Benchmark for LiSH (Ama2)

Volume
- calculated, DFT (PBE): 16.01 Å³/atom
- calculated, DFT (LDA): 14.29 Å³/atom
- calculated, DFT (r2SCAN): 15.72 Å³/atom
- calculated, SevenNet-0 (machine-learned potential): 16.17 Å³/atom
- calculated, DFT (PBEsol): 15.18 Å³/atom
- calculated, hybrid DFT (HSE06): 15.77 Å³/atom
- calculated, r2SCAN+D4: 15.47 Å³/atom
- calculated, PET-OMAD-S (machine-learned potential): 15.11 Å³/atom
- calculated, PBE0: 15.74 Å³/atom
- calculated, r2SCAN+rVV10: 15.41 Å³/atom
- calculated, MACE-MPA-0 (machine-learned potential): 15.94 Å³/atom
- calculated, optPBE-vdW: 15.91 Å³/atom
- calculated, AM05: 16.14 Å³/atom
- calculated, PBE+D3: 15.25 Å³/atom
- measured: 15.90 Å³/atom (diffraction)